beta-USi2: calculated and measured properties

Volume: calculated: MS-B86bl 17.38 Å³/atom; PET-OMat-S (machine-learned potential) 17.86 Å³/atom; DFT-LDA 16.99 Å³/atom; SevenNet-0 (machine-learned potential) 17.84 Å³/atom; DFT (PBE) 18.02 Å³/atom; r2SCAN meta-GGA 18.45 Å³/atom; DFT (PBEsol) 17.34 Å³/atom | experiment: 20.08 Å³/atom (diffraction)
Density: calculated: r2SCAN meta-GGA 8.77 g/cm³; DFT (PBE) 9.04 g/cm³; DFT (PBEsol) 9.393 g/cm³ | experiment: 9.25 g/cm³ (β, hexagonal, theoretical density); 9.3 g/cm³ (β, C32 type, from lattice constants)
Lattice constant a: calculated: DFT (PBEsol) 3.999 Å | experiment: 4.028 Å (X-ray diffraction); 3.839 Å (diffraction)
Lattice constant c: calculated: DFT (PBEsol) 3.756 Å | experiment: 3.852 Å (β, hexagonal, X-ray diffraction); 4.72 Å (diffraction)